DFT results

With DFT-PBEsol, we obtain for VY2AsO8 [I-4m2] an electron effective mass m* of 2.13 m0.
Calculations on Sr4SeTe3 [Cmmm] with DFT (LDA) yield a mh* (harmonic average over directions) of 0.343 m0, a shear modulus (VRH average) of 25.38 GPa, a polycrystalline Young's modulus (Hill) of 63.29 GPa, a Hill-averaged Poisson ratio of 0.247 and an aggregate compressional wave velocity VP of 3.855 km/s.
Calculations on Pb2HfTiO6 (lead hafnium titanium oxide) [R3] with MACE-MPA-0 (machine-learned potential) (remark: doubtful: it relaxed to a cell whose proportions differ from the given one's by over 8%) yield an atomic volume of 18.4 Å³ per atom.
With DFT-PBEsol, we obtain for In5NP4 [Imm2] (remark: without LO-TO splitting) a top zone-centre optical mode of 496 cm⁻¹.
Calculations on Pt2Te (platinum telluride) [P63/mmc] (+3% axial strain in the [1-100] direction) with DFT-PBEsol (remark: without LO-TO splitting) yield a top zone-centre optical mode of 167 cm⁻¹.
Calculations on SrPbSn2O6 [Imm2] with HISS yield a calculated Eg of 3.40 eV.
Calculations on MgGa2Se4 (magnesium gallium selenide) [P-42m] with DFT (r2SCAN) yield an atomic volume of 25.4 Å³ per atom.
Calculations on Ga3Zn3Pd2AgSr3 [Cm] with DFT-PBEsol (remark: doubtful: it relaxed to a cell whose proportions differ from the given one's by over 8%) yield a DOS near EF (about ±0.4 eV) of 0.484 states/eV per atom, a shear modulus (VRH average) of 18.38 GPa, a polycrystalline Young's modulus (Hill) of 49.62 GPa, a highest zone-center phonon frequency of the computed cell of 220.1 cm⁻¹, an enthalpy of mixing ΔH_mix from the R3m end members SrPdZnGa and SrAgZnGa of 5.861 meV atom⁻¹ and a Hill-averaged Poisson ratio of 0.350.
With PET-OMat-S+D3(BJ) (machine-learned potential), we obtain for HgAu2GeS2Se2 [C2] a bulk elastic modulus of 23 GPa.
With DFT (r2SCAN), we obtain for KTiF5 (potassium titanium fluoride) [Immm] (constrained to the KZrF5 lattice) a calculated Eg of 4.73 eV.
Calculations on Hf2ZrN (hafnium zirconium nitride) [Immm] (constrained to the Hf2TiN lattice) with DFT (r2SCAN) yield an e-ph coupling constant of 0.443 and an electronic MFP λe (T = 300 K) of 5.183 nm.
With SCAN+rVV10, we obtain for FeCo2Ga [Fm-3m] a magnetization M of 1.27 μ_B/atom. Measurements on FeCo2Ga (Fm-3m) find a saturation moment per atom of 1.292 μB.